DFT results

At the SevenNet-0 (machine-learned potential) level, MnSe (I-4m2) (remark: doubtful) shows an average volume per atom of 26.4 A^3/atom. Experimentally, MnSe (P63mc) has a volume of 24.70 Å³/atom (diffraction).
According to PET-MAD-S 1.6 (machine-learned potential), HfZrCN (P4/mmm) (at 1.5 GPa) has a minimum optical phonon frequency ω_min at the Γ point (imaginary modes negative) of 166.1 1/cm.
At the PET-OMat-S (machine-learned potential) level, Pb5Sn2Si (P3m1) shows an average volume per atom of 38.4 A^3/atom.
According to mBJ, AlYO3 (R-3) (remark: doubtful) has a conduction-band effective mass of 2.43 m0.
At the PBE level, Al4Cu11Ag (P-4m2) (+1.5% equibiaxial strain in (001)) shows a DOS near E_F (about ±0.4 eV) of 0.316 states/eV per atom and a half-trace of the in-plane stress tensor (compression negative) of 0.917 GPa.
At the PBE+D3(BJ) level, zinc-blende InN (-3% equibiaxial strain in (001)) (remark: without LO-TO splitting) shows a maximum zone-center phonon frequency (no LO-TO splitting) of 486 1/cm. Experimentally, InN (F-43m) has a highest zone-centre phonon of 457 cm⁻¹ (film, Raman scattering).
At the PBEsol level, Zr3TeSe3S2 (R3) shows an E_form of -1.34 eV per atom.
At the PBEsol level, Al2GaScO6 (R3) (+1% [0001] uniaxial strain) shows an energy difference ΔE with respect to the unstrained lattice of 0.731 meV per atom and a longitudinal stress in uniaxial tension (+) or compression (−) of 2.774 GPa.
According to r2SCAN, WCSe (C2/m) (on the lattice of WCS) has a DOS near E_F (about ±0.2 eV) of 0.414 states/eV per atom.
At the PBE level, PtSi (P63mc) shows a DOS near E_F (about ±0.2 eV) of 0.310 states/eV per atom, an average v_F of 9.595 10⁵ m/s and a ΔE relative to Pnma of 271.1 meV per atom.
According to PBEsol+U, TiZrCa2O6 (Pmm2) (remark: doubtful: it relaxed to a cell whose proportions differ from the given one's by over 8%) has an average volume per atom of 13.0 A^3/atom.
At the PBEsol level, an atomically thin sheet of Sb2SeTe2 (remark: doubtful) shows an electron affinity (EA) of 4.18 eV.
According to PBEsol, ZrTi3Si4 (Pm) (-3.6% uniaxial strain along [100]) has an a-axis length of 4.874 angstrom, a lattice parameter b of 3.681 angstrom, a cell length c of 6.678 angstrom, a calculated density of 4.812 g cm⁻³, a nearest-neighbor distance averaged over all atoms of 2.472 angstrom and a minimum distance from Ti to its nearest neighbors of 2.513 angstrom.
According to PET-OMat-S (machine-learned potential), Ga2NTe (R-3m) has an E_form of 0.25 eV per atom.
At the PET-OMAD-S (machine-learned potential) level, a sheet of GaSe shows a minimum optical phonon frequency ω_min at the Γ point (imaginary modes negative) of 48.97 1/cm.
At the PBEsol level, NaCl-type HfC (-3% equibiaxial strain in (001)) (remark: without LO-TO splitting) shows a maximum zone-center phonon frequency (no LO-TO splitting) of 535 1/cm.